DFT results

At the HSE12 level, Ba₂Ag₂Se₃ (space group P1̄, #2) shows a theoretical max. energy gap near E_F of 2.333 eV and a theoretical E_gap (HOMO-LUMO) of 2.333 eV.

At the DD-r²SCANH level, a Ge substitutional on Sb (GeSb) in α-caesium antimony chloride (space group P3̄m1, #164) (site fraction 1/4) shows a theoretical max. energy gap near E_F of 2.020 eV and a theoretical E_gap (HOMO-LUMO) of 0.000 eV. Experimentally, undoped Cs3Sb2Cl9 (P-3m1) has an optical gap of 2.86 eV (295 K, UV-vis absorption).

At the HSE12 level, a Bi substitutional on Sb (BiSb) in In₃GaAs₂Sb₂ (space group Pmm2, #25) (site fraction 1/8) shows a theoretical max. energy gap near E_F of 0.262 eV and a theoretical E_gap (HOMO-LUMO) of 0.262 eV.

According to HSE06, neutral antisite Ga on the Al sublattice (GaAl) (next to 1 P and 3 Sb) in GaAl₄P₂Sb₃ (space group Imm2, #44) (30-atom supercell) has a theoretical max. energy gap near E_F of 1.360 eV and a theoretical E_gap (HOMO-LUMO) of 1.360 eV.

At the HSE06 level, an As substitutional on S (AsS) (2-fold site) in NaH₂S₂O₄ (space group C2, #5) (site fraction 1/8) shows a theoretical max. energy gap near E_F of 2.282 eV, a theoretical E_gap (HOMO-LUMO) of 2.269 eV, a total spin magnetic moment of the cell of 1 μ_B and a largest atomic spin magnetic moment of 0.378 μ_B.

At the HSE06 level, GaAl₇As₄Sb₄ (space group R3, #146) shows a theoretical max. energy gap near E_F of 0.580 eV and a theoretical E_gap (HOMO-LUMO) of 0.580 eV.

At the DD-r²SCANH level, wurtz-stannite Cu₂CdSiS₄ shows a theoretical max. energy gap near E_F of 2.526 eV and a theoretical E_gap (HOMO-LUMO) of 2.526 eV. As measured, it has a band gap of 2.45 eV (orthorhombic).

According to HSE06, an I substitutional on Cl (ICl) in caesium sodium bismuth chloride (space group Fm3̄m, #225) (site fraction 1/18) has a theoretical max. energy gap near E_F of 4.447 eV and a theoretical E_gap (HOMO-LUMO) of 4.447 eV. As measured, undoped Cs2NaBiCl6 (Fm-3m) has an optical gap of 3.1 eV (powder, diffuse reflectance).